Calculations on LaTaO$_{4}$ (I$\bar{4}$m2) with GW (G0W0@PBEsol) yield a computed smallest direct gap of 4.551 eV.

With PBE, we obtain for AlSb (Pa$\bar{3}$) (remark: doubtful: the gap is so narrow that the bands may be crossed or inverted) a computed smallest direct gap of 0.029 eV. Experiment gives AlSb (zincblende, F-43m) a smallest direct gap of 2.3 eV (295 K, critical point E0, electroreflectance).

Calculations on PtSSe (C2/m) (+3% biaxial strain in the (010) plane) with optB88-vdW (remark: doubtful: the gap is so narrow that the bands may be crossed or inverted) yield a computed smallest direct gap of 0.382 eV.

With HSE03, we obtain for SrCaTi2O6 (P4/mmm) a computed smallest direct gap of 3.427 eV.

With PW91, we obtain for ordered Cs$_{0.5}$Rb$_{0.5}$Cl (P4/mmm) (-1% biaxial strain in the (001) plane) a computed smallest direct gap of 4.987 eV.

Calculations on MgSiNSb (P3m1) (-1% uniaxial strain along [0001]) with GW (G0W0@PBE) yield a computed smallest direct gap of 0.869 eV.

Calculations on trigonal GeSb$_{4}$Te$_{7}$ with rVV10 (remark: doubtful: the gap is so narrow that the bands may be crossed or inverted) yield a computed smallest direct gap of 0.143 eV.

Calculations on a sheet of GeBi2Te4 (+2% uniaxial strain along a shortest lattice vector) with HSE06 yield a computed smallest direct gap of 1.396 eV.

Calculations on an atomically thin sheet of ordered SnS$_{0.5}$Se$_{0.5}$ (on the lattice of Ge2SSe) with SCAN yield a computed smallest direct gap of 1.484 eV.

Calculations on paraelectric LiTaO$_{3}$ with PBE yield a computed smallest direct gap of 3.433 eV. When LiTaO3 (R3c) is measured, the smallest direct gap is 4.9 eV (298 K).

With WC, we obtain for RbAgO (I4/mmm) (-1% biaxial strain in the (100) plane) a computed smallest direct gap of 1.449 eV.

With revPBE, we obtain for an atomically thin sheet of Sn$_{3}$ZnO$_{4}$ a computed smallest direct gap of 2.751 eV.

With LDA, we obtain for ordered Zr$_{0.5}$Hf$_{0.5}$O$_{2}$ (P2$_{1}$/c) (on the lattice of ZrTiO4) a computed smallest direct gap of 4.085 eV.

With r²SCANh, we obtain for InSc$_{2}$BN$_{4}$ (Cm) (-0.75% biaxial strain in the (010) plane) a computed smallest direct gap of 1.902 eV.

With HSE06, we obtain for GeHf$_{3}$O$_{8}$ (C2) (+3.38% shear strain between [001] and [010]) a computed smallest direct gap of 6.000 eV.

With HSE06@PBE, we obtain for rutile-type BeF$_{2}$ a computed smallest direct gap of 11.12 eV.

Calculations on ScInAlN3 (P3m1) (+1.5% uniaxial strain along [11-20], other dimensions held) with PBEsol yield a computed smallest direct gap of 1.702 eV.

Calculations on Na$_{3}$AgO$_{3}$ (P4$_{2}$/mnm) (on the lattice of Na3CuO3) with PBE0 yield a computed smallest direct gap of 3.969 eV.

Calculations on orthorhombic MgSiN$_{2}$ with PBEsol+D3 yield a computed smallest direct gap of 4.413 eV. Measurements on MgSiN2 (Pna21) find a smallest direct gap of 6.35 eV (film, optical transmittance).

Calculations on calcite-type manganese carbonate (-1.5% biaxial strain in the (10-10) plane) with PBEsol+U yield a computed smallest direct gap of 4.134 eV.

With HSE06@PBE, we obtain for ordered In$_{0.5}$Al$_{0.5}$P (P3m1) (on the lattice of InAlAs2) a computed smallest direct gap of 1.664 eV. Experiment gives In0.5Al0.5P (alloy, F-43m) a smallest direct gap of 2.69 eV (film, 5 K).

Calculations on BaSrTi2O6 (R3m) (-1% biaxial strain in the (0001) plane) with r²SCANh yield a computed smallest direct gap of 3.289 eV. In experiments on BaSrTi2O6 (alloy, Pm-3m), the smallest direct gap is 3.96 eV (film, optical transmittance).

Calculations on Li$_{5}$TaO$_{5}$ (C2/m) with LDA yield a computed smallest direct gap of 3.756 eV.

With PBEsol, we obtain for HfGe$_{2}$SiO$_{8}$ (P3m1) a computed smallest direct gap of 3.215 eV.

With LDA, we obtain for K$_{2}$NaScF$_{6}$ (P4/mmm) (+1.6% biaxial strain in the (110) plane) a computed smallest direct gap of 4.808 eV.

Calculations on an atomically thin sheet of HfTiS$_{2}$Se$_{2}$ (+1.5% uniaxial strain along a shortest lattice vector, other dimensions held) with HSE06 yield a computed smallest direct gap of 0.976 eV.

Calculations on B$_{2}$AlAsSb$_{2}$ (P3m1) with r2SCAN yield a computed smallest direct gap of 1.493 eV.

Calculations on cubic SrTiO$_{3}$ (-4.5% biaxial strain in the (001) plane) with HSE06 yield a computed smallest direct gap of 3.644 eV. As measured, unstrained SrTiO3 (cubic perovskite, Pm-3m) has a smallest direct gap of 3.77 eV (single crystal, 300 K, spectroscopic ellipsometry).

Calculations on La2Ag2Ti3O10 (I4/mmm) (at 10 GPa) with SCAN yield a computed smallest direct gap of 2.203 eV.

Calculations on WMoSSe3 (P3m1) with r²SCAN+rVV10 yield a computed smallest direct gap of 1.513 eV.

Calculations on cubic BAs (F-43m) with GW (G0W0@PBE) yield a computed smallest direct gap of 4.069 eV. In experiments on it, the smallest direct gap is 4.12 eV (298 K, ellipsometry).

Calculations on BeO (Fm-3m) with GW (G0W0@PBE) yield a computed smallest direct gap of 10.90 eV. As measured, BeO (P63mc) has a band gap of 10.6 eV.